Simulation summary

crystal & space group & functional & remark & highest phonon wavenumber at q = 0 (without LO–TO splitting) [1/cm] & expt. \\
\hline
VO$_3$H$_2$ & C2/c, no. 15 & r2SCAN+U+rVV10 & without LO-TO splitting & 3096 & - \\
NiAsSe & P2$_1$3, no. 198 & r²SCAN & without LO-TO splitting & 246 & - \\
Sr$_8$N$_4$S & F-43m, no. 216 & r2SCAN+rVV10 & without LO-TO splitting & 427 & - \\
Bi$_2$NiFeHf$_2$ & I-42d, no. 122 & r²SCAN & without LO-TO splitting & 262 & - \\
PdNi$_3$Si$_4$ & P2$_1$/m, no. 11 & r²SCAN & without LO-TO splitting & 414 & - \\
tetragonal WSi2 & I4/mmm & r²SCAN & without LO-TO splitting & 457 & WSi2 (I4/mmm): highest zone-centre phonon = 450 cm⁻¹ (film, Raman scattering) \\
MnRbBr$_3$ & P6$_3$/mmc, no. 194 & r2SCAN+U+rVV10 & without LO-TO splitting & 230 & - \\
tetragonal CsAuI3 perovskite & I4/mmm & r2SCAN+rVV10 & without LO-TO splitting & 191 & - \\
NbScBa$_2$S$_6$ & R-3m, no. 166 & r²SCAN & has imaginary modes; without LO-TO splitting & 469 & - \\
HfB$_2$O$_5$ & P2$_1$/c, no. 14 & r²SCAN & without LO-TO splitting & 1153 & - \\
antiperovskite AlGd$_3$C & - & r²SCAN & without LO-TO splitting & 270 & - \\
paraelectric hexagonal GaYO$_3$ & - & r²SCAN & without LO-TO splitting & 732 & - \\
Nd2Be2SiO7 & P-421m & r²SCAN & without LO-TO splitting & 993 & - \\
TmLiKF$_5$ & P2$_1$/c, no. 14 & r²SCAN & without LO-TO splitting & 583 & - \\
ZrSi$_{64}$ & P-43m, no. 215 & r²SCAN & without LO-TO splitting & 528 & - \\
Sr$_3$P$_6$O$_6$N$_8$ & P-3, no. 147 & r²SCAN & without LO-TO splitting & 1234 & - \\
Ta2O3(SeO4)2 & R-3m & r2SCAN+rVV10 & has imaginary modes; without LO-TO splitting & 1084 & - \\
BaCoCO$_3$F$_2$ & P6$_3$, no. 173 & r2SCAN+U & without LO-TO splitting & 1462 & - \\
BaMn$_3$C$_4$O$_{12}$ & R32, no. 155 & r2SCAN+U & has imaginary modes; without LO-TO splitting & 1502 & - \\
TaPdBa$_4$O$_8$ & Cmmm, no. 65 & r²SCAN & without LO-TO splitting & 774 & - \\
Pb$_2$BO$_3$F & P6$_3$/m, no. 176 & r²SCAN & without LO-TO splitting & 1344 & - \\
AgSbS$_2$ & Pnma, no. 62 & r2SCAN+rVV10 & without LO-TO splitting & 338 & - \\
Mg$_2$TeSe & P3m1, no. 156 & r2SCAN+rVV10 & without LO-TO splitting & 299 & - \\
FeSbO2F2 & C2/c & r2SCAN+U & without LO-TO splitting & 707 & - \\
Ba2Co(SeO3)2Cl2 & Pnnm & r2SCAN+U & without LO-TO splitting & 832 & - \\
Cs2GeF6 & Fm-3m & r²SCAN & without LO-TO splitting & 598 & highest zone-centre phonon = 614 cm⁻¹ (powder, Raman) \\
SnAuLa & F-43m, no. 216 & r²SCAN & without LO-TO splitting & 136 & - \\
C$_8$H$_{16}$Ba$_2$O$_{14}$ & P-1, no. 2 & r2SCAN+rVV10 & without LO-TO splitting & 3577 & - \\
FeSeO$_3$F & P2$_1$/c, no. 14 & r2SCAN+U & without LO-TO splitting & 846 & - \\
Mn$_3$B$_7$O$_{13}$Br & F-43c, no. 219 & r2SCAN+U & has imaginary modes; without LO-TO splitting & 1236 & - \\
InBiO$_4$ & P2/c, no. 13 & r²SCAN & without LO-TO splitting & 666 & - \\
Co6Al5Si & Cmmm & r²SCAN & without LO-TO splitting & 437 & - \\